Computed values

compound, symmetry, case, theory, remark, result, measured
PdPtNi2, P4/mmm, -, PBE, -, cell volume per atom 13.3 Å³ per atom, -
cobalt (Co), Fm-3m, spin-unpolarized, PBEsol, -, cell volume per atom 9.8 Å³ per atom, "Co (Fm-3m): volume 11.13 Å³/atom (291 K, diffraction)"
Ga3AsSb2, Imm2, -, PBEsol, -, ΔHf -0.17 eV per atom, -
Sn3Ag12Sb, Pmm2, uniaxially strained by -1.5% along [100], r2SCAN, -, distance from Ag to its farthest first-shell neighbor 3.145 Å; mean lateral strain ε_lat 0.583 %, -
NaCl-type tin(II) selenide, -, -0.75% equibiaxial strain in (001), rev-vdW-DF2, -, frequency of the lowest Γ-point optical mode (negative values denote imaginary frequencies) 21.73 cm^-1, -
PtCoTi2Si2, P21/m, -, PBE, doubtful: it includes the strain energy of another functional's geometry, ΔHf -0.90 eV per atom, -
GeSiO4, Cmmm, -, optB88-vdW, without LO-TO splitting, highest-frequency Γ mode without LO–TO splitting 854 cm^-1, -
Al2Ga3ScN6, Cm, uniaxially strained by -0.75% along [100], PBE, -, theoretical band gap 2.66 eV, -